{"compound": "Ag2KFrTe2", "space_group": "P-3m1, #164", "method": "HSEsol", "reciprocal of the direction-averaged inverse hole effective mass [m_0]": 0.199}
{"compound": "NbTaY2O8", "space_group": "I-4, #82", "system": "1 + 1 superlattice", "method": "mBEEF", "reciprocal of the direction-averaged inverse hole effective mass [m_0]": 2.189, "median optical transition energy E_med [eV]": 8.912}
{"compound": "TiS2 (titanium disulfide)", "space_group": "I-42d, #122", "method": "GLLB-SC", "remark": "doubtful", "reciprocal of the direction-averaged inverse hole effective mass [m_0]": 2.332}
{"compound": "wurtzite aluminum nitride", "space_group": "P6_3mc, #186", "method": "vdW-DF-cx", "reciprocal of the direction-averaged inverse hole effective mass [m_0]": 0.638, "VRH shear modulus G [GPa]": 119.9, "Young's modulus (Voigt–Reuss–Hill average) [GPa]": 299.2, "c11 [GPa]": 374.5, "c12 [GPa]": 133.1, "c13 [GPa]": 101.6, "experimental value": "shear modulus 126 GPa (ceramic, hot-pressed), Young's modulus 340 GPa (ceramic, 98% AlN), C11 410.5 GPa (single crystal, 300 K), C12 140 GPa (wurtzite, 300 K), C13 100 GPa (wurtzite, 300 K)"}
{"compound": "Mg2SrAsP", "space_group": "Cmmm, #65", "system": "1 + 1 superlattice", "method": "GGA-PBEsol", "remark": "doubtful", "reciprocal of the direction-averaged inverse hole effective mass [m_0]": 0.426}
{"compound": "CsKCAs2", "space_group": "Cm", "system": "1 + 1 superlattice", "method": "r²SCAN", "remark": "doubtful", "reciprocal of the direction-averaged inverse hole effective mass [m_0]": 1.228}
{"compound": "HgZnCdMgSe4", "space_group": "Pmm2, #25", "system": "1 + 1 superlattice", "method": "GLLB-SC", "reciprocal of the direction-averaged inverse hole effective mass [m_0]": 0.307}
{"compound": "InCuSeS", "space_group": "Pm, #6", "system": "2 + 2 superlattice", "method": "HSE", "reciprocal of the direction-averaged inverse hole effective mass [m_0]": 0.310}
{"compound": "ScRbSeS", "space_group": "Pm, #6", "system": "1 + 1 superlattice", "method": "HSE", "remark": "doubtful", "reciprocal of the direction-averaged inverse hole effective mass [m_0]": 0.492}
{"compound": "cubic calcium metagermanate perovskite", "method": "GGA-PBEsol", "remark": "doubtful", "reciprocal of the direction-averaged inverse hole effective mass [m_0]": 0.908}
{"compound": "TaCdZnN3", "space_group": "Cm, #8", "system": "2 + 2 superlattice", "method": "r²SCAN", "reciprocal of the direction-averaged inverse hole effective mass [m_0]": 1.406}
{"compound": "RbAlS2", "space_group": "Ama2", "method": "GGA-PBEsol", "remark": "doubtful", "reciprocal of the direction-averaged inverse hole effective mass [m_0]": 2.225}
{"compound": "MgSiAsP", "space_group": "I2_12_12_1, #24", "system": "1 + 1 superlattice", "method": "GGA-PBEsol", "reciprocal of the direction-averaged inverse hole effective mass [m_0]": 0.280, "VRH shear modulus G [GPa]": 29.39, "Young's modulus (Voigt–Reuss–Hill average) [GPa]": 77.16, "highest zone-center phonon frequency of the computed cell [1/cm]": 464.6, "polycrystalline Poisson's ratio ν (Hill average)": 0.313, "polycrystalline longitudinal sound velocity [km/s]": 6.005}
{"compound": "InAl2PSb2", "space_group": "Imm2", "method": "mTASK", "reciprocal of the direction-averaged inverse hole effective mass [m_0]": 0.234}
{"compound": "Pb4Ca2Te3Se3", "space_group": "Pmmn, #59", "system": "2 + 2 superlattice", "method": "GGA-PBEsol", "reciprocal of the direction-averaged inverse hole effective mass [m_0]": 0.173}
{"compound": "MgCd3Se2S2", "space_group": "R3m, #160", "system": "2 + 2 superlattice", "method": "r2SCAN+D4", "reciprocal of the direction-averaged inverse hole effective mass [m_0]": 0.413}